First-principles data

r2SCAN gives a neutral vacant O site in strontium copper iridium oxide (Sr<sub>3</sub>CuIrO<sub>6</sub>) (C2/c) (at (0.06, 0.34, 0.04), Wyckoff 8f, μ_O at the O-rich limit) a defect formation energy (no ionic relaxation) of 4.09 eV and a total magnetic moment change ΔM of 2 Bohr magnetons.
r2SCAN+U predicts that a (001) slab of Cr(SO<sub>4</sub>)F (C2/c) (terminated by a half layer of Cr over O) has a surface relaxation Δz of the outer Cr atoms (relative to the slab center, outward positive) of -1.67 angstrom.
r2SCAN gives a neutral vacant O site in calcium bismuth oxide (Ca<sub>4</sub>Bi<sub>2</sub>O<sub>9</sub>) (P-3c1) (Wyckoff site 12g, x = 0.04, y = 0.34, z = 0.91, oxygen-rich environment) a defect formation energy (no ionic relaxation) of 3.15 eV and a total magnetic moment change ΔM of 0.0 Bohr magnetons.
HSE06 predicts that Cu interstitial migration in scandium oxide (Sc<sub>2</sub>O<sub>3</sub>) (bixbyite, q = +2, unpaired electrons: 1) (remark: this method missed its lab check) has an E<sub>mig</sub> for diffusion in three dimensions of 0.79 eV.
r2SCAN+rVV10 with HSE06 band edges predicts that a vacant Ge site in GeSiS<sub>3</sub> (P2<sub>1</sub>/c) (remark: further charges may be stable) has a N<sub>unpaired</sub> (q = 0) of 0.00, a N<sub>unpaired</sub> (q = -1) of 1 and a N<sub>unpaired</sub> (q = -2) of 0.00.
r2SCAN gives orthorhombic La<sub>2</sub>Ti<sub>2</sub>O<sub>7</sub> (Cmc2<sub>1</sub>) a cell volume per atom of 12.7 Å³ per atom. In the lab, La2Ti2O7 (P21) shows a volume of 12.65 Å³/atom (diffraction).
HSE06 predicts that S on the Sn site in strontium tin sulfide (Sr<sub>2</sub>SnS<sub>4</sub>) (Ama2) (remark: further charges may be stable) has a (+2/0) defect level above the top of the valence band of 1.29 eV, a (+2/0) defect level below the bottom of the conduction band of 2.32 eV, a (0/−2) defect level above the top of the valence band of 2.19 eV and a (0/−2) defect level below the bottom of the conduction band of 1.42 eV.
r2SCAN+rVV10 with HSE06 band edges predicts that an O-on-As substitution in rubidium magnesium arsenide (Rb<sub>2</sub>Mg<sub>5</sub>As<sub>4</sub>) (Cmcm) (Wyckoff position 8f (0, 0.27, 0.1), at the chemical potential limit most favorable to the defect) has a charge-state +1 formation energy (E<sub>F</sub> at the VB maximum) of 1.26 eV, a charge-state 0 formation energy (E<sub>F</sub> at the VB maximum) of 2.72 eV and a charge-state -1 formation energy (E<sub>F</sub> at the VB maximum) of 4.75 eV.
HSE06 predicts that Li at an interstitial site in low quartz (SiO<sub>2</sub>) (remark: shallow levels aren't counted) has a max. stable charge state of 1 e.
r2SCAN+rVV10 with HSE06 band edges gives a Nb-on-In substitution in zinc-blende InAs (F-43m) a N<sub>unpaired</sub> (q = +2) of 0.00, a N<sub>unpaired</sub> (q = +1) of 1 and a N<sub>unpaired</sub> (q = 0) of 2.
r2SCAN gives a (10-1) slab of calcium silver oxide (Ca<sub>5</sub>AgO<sub>6</sub>) (C2/m) (terminated by O over Ca<sub>5</sub>AgO<sub>4</sub>, from the bulk band edges) an ionization potential of 4.24 eV.
r2SCAN with HSE06 band edges gives a vacant Sn site in silver magnesium tin sulfide (Ag<sub>2</sub>MgSnS<sub>4</sub>) (P-42m) (remark: further charges may be stable) a N<sub>unpaired</sub> (q = +2) of 0.00, a N<sub>unpaired</sub> (q = +1) of 1, a N<sub>unpaired</sub> (q = 0) of 0.00 and a N<sub>unpaired</sub> (q = -2) of 0.00.
r2SCAN+U gives barium yttrium manganese oxide (BaYMn<sub>2</sub>O<sub>5</sub>) (P4/mmm) a cell volume per atom of 13.1 Å³ per atom. As measured, BaYMn2O5 (P4/nmm) has a volume of 13.08 Å³/atom (diffraction).
r2SCAN gives the (10-17) surface of Mg2SeS (R-3m) (ending in half a plane of S over Mg, from the bulk band edges) an ionization potential of 5.72 eV.
r2SCAN+U gives a (10-11) slab of 2H-CuCrO<sub>2</sub> (terminated by a half layer of O over a half layer of CuO, a half layer of Cr, a half layer of CuO, a half layer of O and Cr) an energy of occupied surface states above the valence band maximum of 0.43 eV, a surface LUMO depth below the bulk conduction band minimum of 0.78 eV and a direction-averaged surface stress (tensile positive) of 0.2 N/m.
r2SCAN with HSE06 band edges predicts that N on the Ga site in gallium aluminum nitride (GaAlN<sub>2</sub>) (P3m1) has a PL band width W(300 K) for electron capture by the +1 state of 0.56 eV.